According to PBE, the (112̄0) surface plane of Zn₂STe in R3m, No. 160 (film thickness 6.1 Å) has a calculated smallest valence-to-conduction band gap at the same k-point of 2.025 eV.
According to HSEsol, the (010) surface plane of HfO₂ in P2₁2₁2, No. 18 (film thickness 7.7 Å) has a calculated smallest valence-to-conduction band gap at the same k-point of 3.216 eV. Measurements on bulk HfO2 (monoclinic, P21/c) find a smallest direct gap of 5.61 eV (powder, 300 K, diffuse reflectance).
At the HSE06 level, the (112̄0) surface plane of Al₃As₂Sb in P3m1, No. 156 (film thickness 10.3 Å) shows a calculated smallest valence-to-conduction band gap at the same k-point of 1.488 eV.
At the HSE06 level, ZnSnSb2 in I-42d shows a calculated smallest valence-to-conduction band gap at the same k-point of 0.503 eV. Experimentally, it has a band gap of 0.4 eV (chalcopyrite, 298 K).
According to PBE, MgIn2Se4 in R-3m has a calculated smallest valence-to-conduction band gap at the same k-point of 0.396 eV.
At the PBE+D3 level, InGaAlSb₃ in Cm, No. 8 shows a calculated smallest valence-to-conduction band gap at the same k-point of 0.190 eV.
At the PBEsol level, a (101)-oriented film of Bi₂O₂Te (slab thickness of about 8 Å, indexed in the ordered cell, Bi atoms nearest the surface replaced with As) shows a calculated smallest valence-to-conduction band gap at the same k-point of 0.843 eV.
At the HSE06@PBE level, a 2D sheet of Bi₂SSe₂ in R3̄m, No. 166 (1 layer thick) shows a calculated smallest valence-to-conduction band gap at the same k-point of 1.746 eV.
According to HSE03, a 2D sheet of Bi₃SbTe₆ in Cm, No. 8 (1 layer thick) has a calculated smallest valence-to-conduction band gap at the same k-point of 1.421 eV.
According to HSE06@PBE, rock-salt RbCl in Fm3̄m, No. 225 has a calculated smallest valence-to-conduction band gap at the same k-point of 6.231 eV. In experiments on it, the band gap is 8.2 eV (rocksalt, 80 K, direct, Γ15(3/2)-Γ1 interband threshold, optical absorption).
At the PBE+D4 level, InGaS₃ in R32, No. 155 (remark: doubtful: the gap is so narrow that the bands may be crossed or inverted) shows a calculated smallest valence-to-conduction band gap at the same k-point of 0.303 eV. When InGaS3 (P61) is measured, the band gap is 2.73 eV (imaging spectroscopic ellipsometry).
According to PBEsol, ZrTiO₄ in C2/m, No. 12 has a calculated smallest valence-to-conduction band gap at the same k-point of 3.378 eV. Experimentally, ZrTiO4 (alloy, Pbcn) has a band gap of 3.65 eV (diffuse reflectance at room temperature).